Simulation summary

compound	symmetry	case	method	remark	result	lab value
monoclinic manganese copper oxide MnCu₂O₅	C2/m	-	LDA	-	density of states within about 0.4 eV of the Fermi level 0.507 states/eV per atom	-
half-Heusler TiRhSb	F-43m	(110) surface, 8.6 Å film	r2SCAN	-	surface energy 1.67 J/m²	-
monoclinic ZrSnS₃Se	Cm	neutral point defect Va_S (site 3 of 3), 36-atom cell, μ_i = μ_i(pure element)	LDA	doubtful: it includes the strain energy of another functional's geometry	defect formation energy 0.87 eV	-
monoclinic NbW₃SSe₇	Pm	-	r2SCAN+rVV10	-	density of states within about 0.4 eV of the Fermi level 0.330 states/eV per atom	-
hexagonal yttrium copper silicide YCuSi	P6̄m2	(112̄0) face, 8.1 Å thick film	HSE06	doubtful: it includes the strain energy of another functional's geometry	surface energy 1.57 J/m²	-
rhombohedral Zn₇S₄Te₃	R3m	neutral point defect Va_S (site 2 of 4), 42-atom cell, μ_i = μ_i(pure element)	PBEsol	-	defect formation energy 3.84 eV	-
NaGaSe2	I-42d	-	HSE06	-	hole mass (harmonic mean over directions) 0.531 m_e	-
monoclinic Sr-Au-Cu compound Sr₂AuCu	P2₁/m	(100) face, 11.5 Å thick film	r2SCAN+SOC	-	work function 2.94 eV	-
BaAu4As2	-	(100) film, about 12 Å thick (on the ordered crystal's own axes), with Hg for the outermost Au	BEEF-vdW	-	work function 4.55 eV	-
La2Rh4GaSn3	C222	Bi substituting for Sn (4-fold site), 1 in 9	HSE06	-	density of states within about 0.4 eV of the Fermi level 0.506 states/eV per atom	-
tetragonal Co-Pt-Pd-Ni compound CoPtPdNi	I4̄m2	-	PBEsol+DMFT	-	largest lasting moment of a d shell in the paramagnet 1.699 μB; largest instantaneous moment of a d shell 1.944 μB	-
TaTi3Si2Ge2	Pmm2	-	LDA	-	density of states within about 0.4 eV of the Fermi level 0.595 states/eV per atom	-
Ti3Mo3Al2	R32	(10-10) surface, 8.1 Å film	r2SCAN	-	surface energy 2.32 J/m²	-
Fe2O3	R-3c	F substituting for O, 4.17% F	r2SCAN	-	lattice constant a 5.105 Å; lattice constant c 13.81 Å; mean distance from the doped site to its 4 nearest neighbours 2.181 Å; change in volume per atom 20.14 %	-
monoclinic HfZrTi₆Pd₈In₄Sb₄	C2	-	MACE-MPA-0+D3(BJ) (machine-learned potential)	-	energy of formation -0.51 eV per atom	-
triclinic Nb₂Sn₃S₆Se₄	P1	-	r2SCAN+D3(BJ)	-	lattice constant a 3.641 Å; lattice constant b 5.933 Å; lattice constant c 16.65 Å	-
tetragonal Ta-Pt compound TaPt	P4/nmm	(110) face, 9.4 Å thick film	r2SCAN+D3(BJ)	-	calculated band gap 0.00 eV	bulk TaPt (phase not stated): band gap 0 eV (a metal, no gap)
rhombohedral Fe-Co compound FeCo₃	R3̄m	neutral point defect Va_Co (next to 12 Co), 36-atom host supercell, Fe-rich regime	r2SCAN	-	defect formation energy 1.93 eV	-
cubic Mg-Zr-Pt-Ag compound MgZrPtAg	F4̄3m	-	r2SCAN	-	energy of formation -0.61 eV per atom	-
laurionite-type SrHOI	-	(010) face, 6.3 Å thick film	r2SCAN	-	ionization potential 5.32 eV	-
monoclinic FeCo₄PdPt₅Cu	Pm	-	HSE06	doubtful: the cell isn't fully relaxed	net moment 1.22 μB per atom	-
MgPtNiAl	F-43m	-	HSE03	-	density of states within about 0.2 eV of the Fermi level 0.388 states/eV per atom; mean Fermi velocity 8.303 10⁵ m/s	-
tetragonal Ni-Fe compound Ni₃Fe	P4/mmm	-	r2SCAN	-	net moment 1.23 μB per atom	Ni3Fe (Pm-3m): saturation moment per atom 1.183 μB (magnetic induction)
Ca3SiO	Pm-3m	neutral Si interstitial, 40-atom cell	LDA	-	calculated gap between filled and empty levels 0.000 eV	-
Zr2PtNiGe4	Pm	Ga substituting for Ge (next to 2 Ni and 1 Pt), 1 in 16	PBEsol	-	substitution energy -0.10 eV	-
MgPd8	I4/mmm	(100) surface, 4.1 Å film	HSE06	-	density of states within about 0.2 eV of the Fermi level 0.791 states/eV per atom	-
Hf2NbSb	P4/mmm	-	HSE06	-	energy of formation -0.41 eV per atom	-
hexagonal Hf-Pt-Al compound HfPtAl	P6̄2c	point defect Ni_Pt (9-fold site), on 1 of 12 sublattice sites	PET-OMat-S (machine-learned potential)	-	substitution energy 1.25 eV	-
monoclinic indium gallium antimonide In₃GaSb₄	C2	-	OFR2	-	density of states within about 0.4 eV of the Fermi level 0.426 states/eV per atom	-
monoclinic Si₄CSn₃	Cm	-	optB88-vdW	-	density of states within about 0.4 eV of the Fermi level 0.152 states/eV per atom	-
orthorhombic cadmium mercury sulfide Cd₂HgS₃	Cmc2₁	(100) face, 12.4 Å thick film	N12	doubtful: it includes the strain energy of another functional's geometry	surface energy 0.29 J/m²	-
Y6AuSe5	C2/m	(010) surface, 18.2 Å film	SOGGA	-	density of states within about 0.2 eV of the Fermi level 0.431 states/eV per atom	-